DFT results

r²SCAN predicts that Li2CaSi (Pmmn) has a volume of 20.8 Å³/atom. r2SCAN+rVV10 gives C19H16N2OS (P1) a volume of 9.6 Å³/atom. In experiments on C19H16N2OS (P1), the volume is 9.97 Å³/atom (100 K, diffraction).